DFT results

formula  space group  functional  cell volume per atom [Å3/atom]  lab value
AlI4  P21, No. 4  rev-vdW-DF2  43  -
BaBr2Cl  C2/m, No. 12  r2SCAN+rVV10  33  -
KNaAl2Se4  I422  r2SCAN+rVV10  24  -
ZrCu3Si2  P4/nmm  r²SCAN  14  -
K2Pd2In  P21/m, No. 11  r²SCAN  38  -
SrPb3Te2I4  P-3m1  vdW-DF3-opt2  40  -
CrP2H  R-3m, No. 166  r2SCAN+rVV10  13  -
Y4Nb3O12(AsO4)  C2, No. 5  r2SCAN+rVV10  12  -
Cu3PdTaTe4  P-43m, No. 215  r2SCAN+rVV10  24  -
AgScSe2  P-3m1, No. 164  r2SCAN+rVV10  21  -
BaC4O4  I4/mcm  HSE  14  volume = 13.94 Å³/atom (diffraction)
Li3Sr3H7I2  P4mm, No. 99  GGA-PBEsol  18  -